DFT results

compound; space group; case; observed; functional; V/N [Å³/atom]
tetragonal Hf2NbZn; P4/mmm; -; -; PET-OMAD-S (machine-learned potential); 19
monoclinic Ag2GaBTe2Se2; C2; -; -; r²SCAN; 25
rhombohedral Mo2AuC; R3m; -; -; r²SCAN; 14
SnO; Pca21; at 6 GPa; SnO (P4/nmm) at ambient pressure: volume 17.46 Å³/atom (diffraction); rVV10; 16
monoclinic PtTeSe; P2/m; -; -; HSE06+D3(BJ); 21
hcp Rb; P63/mmc; -; Rb (Im-3m): volume 88.14 Å³/atom (77 K, diffraction); GGA-PBEsol; 87
rhombohedral CaHgO2; R-3m; -; -; GGA-PBEsol; 17
tetragonal ordered Mg0.5Cd0.5Sc4Zr; I4/mmm; -0.8% isotropic strain within the (110) plane; -; PET-OMat-S (machine-learned potential); 23
Rb2TlI3; Immm; -; -; DFT-LDA; 43
TiTe; P-6m2; -; TiTe (P63/mmc): volume 20.34 Å³/atom (diffraction); GGA-PBEsol; 20
orthorhombic ordered In0.25Al0.75P0.5As0.5; Amm2; -; -; r2SCAN+SOC; 23
tetragonal silver tetrachloroaluminate; I-4; -; -; r²SCAN; 28
Heusler Co2FeSn; Fm-3m; -; -; DFT-LDA; 12
TaNbV4; F-43m; -; -; PET-OMat-S (machine-learned potential); 15
KPdO6Br; P312; -; -; r²SCAN; 14
hexagonal Sc3ZnAl3Si2; P-62m; -; -; GGA-PBEsol; 17
monoclinic ordered In0.6Ga0.2Al0.2P; Cm; -; -; rev-vdW-DF2; 24
tetragonal Bi2OS2; P4/nmm; -; -; r2SCAN+D3(BJ); 22
rhombohedral Al3B2As5; R3m; -; -; r²SCAN; 19
Ca3Sb2S4Te2; R-3m; -; -; optB88-vdW; 27
tetragonal ordered AgIn0.5Ga0.5Te2; I-4; at 8 GPa; -; r²SCAN; 28
monoclinic RbTaSCl4; C2; -; -; r2SCAN+D3(BJ); 27
CuGaSTe; I212121; -; -; AM05; 22
tetragonal AuCu4; I4/mmm; -; -; GGA-PBEsol; 13
orthorhombic NbNi2Ga; Immm; -; -; HSE; 13
trigonal Ba3OTe2; P-3m1; -; -; SevenNet-0 (machine-learned potential); 36
monoclinic AlSn2GeC3N; Pm; -; -; DFT-LDA; 13
orthorhombic hafnium(IV) nitride; Pnma; -; Hf3N4 (I-43d): volume 10.75 Å³/atom (diffraction); GGA-PBEsol; 12
Al3As2Sb; I-4m2; -4.5% biaxial strain in the (001) plane; -; GGA-PBEsol; 24
orthorhombic Ti6CdCu2; Fmmm; -; -; GGA-PBEsol; 16
Hg4STe3; R3m; -; -; Stillinger-Weber (force field); 31
tetragonal magnesium germanium nitride; I-42d; -2.4% isotropic strain within the (110) plane; -; GGA-PBEsol; 11